When a neutral vacancy on the Sr sublattice (V_Sr) (11-fold site) in Sr6SiSn2 in P31m (27 atoms per supercell, pure elements as reference) is calculated with PBEsol (remark: doubtful: a label or description may not fit the structure that was computed), the defect formation energy is 1.72 eV. When TiNbTa8Mo2 in P-1 is calculated with PET-OMat-S (machine-learned potential), the energy of formation is -0.05 eV/atom. We ran HSE06 on Zr on the Mg site (Zr_Mg) in wolframite-type magnesium molybdate (1-in-4 replacement) and found that its theoretical widest gap near the Fermi level is 2.186 eV, its theoretical gap between filled and empty levels is 1.247 eV, its net spin moment of the cell is 2 μB and its largest spin moment on one atom is 0.572 μB. Experimentally, undoped MgMoO4 (C2/m) has a band gap of 4.97 eV (single crystal, optical absorption edge). We ran r²SCAN+D3(BJ)-ATM on a neutral vacancy on the As sublattice (V_As) (site 1 of 7) in InGa5AlAs7 in R3m (42 atoms per supercell, pure elements as reference) (remark: doubtful: it includes the strain energy of another functional's geometry) and found that its defect formation energy is 3.81 eV. We ran PBEsol on a neutral O vacancy in Ta2VO6 in P-31m (27-atom cell) and found that its net spin moment of the cell is 9 μB and its largest spin moment on one atom is 2.351 μB. When In2Al2As3Sb in Pmm2 is calculated with HSE06, the theoretical widest gap near the Fermi level is 1.006 eV and the theoretical gap between filled and empty levels is 1.006 eV. We ran r²SCANh on SrNi2V2O8 in R-3 and found that its theoretical widest gap near the Fermi level is 3.695 eV, its theoretical gap between filled and empty levels is 3.695 eV and its largest spin moment on one atom is 1.700 μB. We ran PET-OMAD-S (machine-learned potential) on HfTi2Al4 in I4/mmm and found that its energy of formation is -0.38 eV/atom. When a neutral La-on-Cu antisite (La_Cu) (4-fold site) in LaCu7O12 in Im-3 (40 atoms per supercell, pure elements as reference) is calculated with HSE06 (remark: doubtful: it includes the strain energy of another functional's geometry), the defect formation energy is -5.98 eV. We ran r2SCAN on the (1 0 1) facet of ZrCd in P4/nmm (8.7 Å slab) and found that its mean distance to the nearest neighbour is 3.039 Å, its distance between the film's outermost nuclei is 7.429 Å and its shortest distance between two atoms is 2.967 Å. We ran r²SCAN+SOC on the (1 0 0) facet of HfCuSiAs in P4/nmm (5.4 Å slab) and found that its surface energy is 1.92 J/m2. We ran r2SCAN on TaAlB in C2/c and found that its lattice constant a is 3.308 Å, its lattice constant b is 14.57 Å and its lattice constant c is 3.098 Å. We ran PBEsol on Ti2RhC in R-3m and found that its density of states within about 0.2 eV of the Fermi level is 0.640 states/eV per atom, its mean Fermi velocity is 3.257 10⁵ m/s, its shear modulus (Hill average) is 96.63 GPa, its Young's modulus (Hill average) is 251.5 GPa, its elastic constant C11 is 381.2 GPa and its elastic constant C12 is 97.66 GPa. When a neutral O self-interstitial (O_i) in iron(III) oxybromide in P2/c (24-atom supercell) is calculated with r²SCAN+rVV10, the net spin moment of the cell is 0.000 μB and the largest spin moment on one atom is 3.844 μB. We ran PBEsol on the (10-11) facet of La4Ga2Al in R-3m (4.4 Å slab) and found that its work function is 2.50 eV. We ran PBEsol on Fe on the Mn site (Fe_Mn) in VMoMn4 in F-43m (1-in-16 replacement) and found that its substitution energy is 0.02 eV.